In2GaN3 [Cm] / PET-OMat-S (machine-learned potential) / formation energy: -0.12 eV per atom
tantalum disulfide (TaS2) [R-3m], freestanding sheet, 1 monolayer / MACE-MPA-0 (machine-learned potential) (remark: doubtful: it includes the strain energy of another functional's geometry) / formation energy: -1.03 eV per atom
SiTeS [I212121] / PBE / formation energy: -0.31 eV per atom
Janus SnSSe / PBE+D3 (remark: doubtful: it includes the strain energy of another functional's geometry) / formation energy: -0.40 eV per atom
Ag3AsO4 [P-43n] / PBE / formation energy: -0.63 eV per atom; vs measured: formation enthalpy -634.3 kJ/mol (298 K)
TiZrNTe2 [R3m], sheet, 1 layer / LDA (remark: doubtful: it includes the strain energy of another functional's geometry) / formation energy: -1.21 eV per atom
MoW2S4Se2 [Cm] / PBE+D3(BJ) / formation energy: -0.86 eV per atom
ordered In0.75Ga0.25Se [Pm] / r2SCAN+D3(BJ) (remark: doubtful: it includes the strain energy of another functional's geometry) / formation energy: -0.66 eV per atom
NiRuGeSi [P21] / PET-OMat-S (machine-learned potential) / formation energy: -0.39 eV per atom
TiCo [Pm-3m] / PBEsol (remark: doubtful) / formation energy: -0.38 eV per atom; vs measured: formation enthalpy -82.6 kJ/mol (298 K, direct synthesis calorimetry)
ordered Cd0.2Zn0.8Te0.1S0.5Se0.4 [Pm] / PBE (remark: doubtful: it includes the strain energy of another functional's geometry) / formation energy: -0.66 eV per atom
AlHf [P-6m2] / r2SCAN+D3(BJ)-ATM / formation energy: -0.20 eV per atom; vs measured: AlHf (Cmcm): formation enthalpy -79.79 kJ/mol (direct synthesis calorimetry)
FeNi2LiAl2 [Pm] / PBE / formation energy: -0.34 eV per atom
Re2B [I4/mcm] / LDA / formation energy: -0.19 eV per atom
ordered BiSbSe0.5Te2.5 [Pm] / SevenNet-l3i5+D3(BJ) (machine-learned potential) / formation energy: -0.22 eV per atom
ordered W0.75Mo0.25TeSe [Pm] / PET-OMAD-S (machine-learned potential) (remark: doubtful: it includes the strain energy of another functional's geometry) / formation energy: -0.32 eV per atom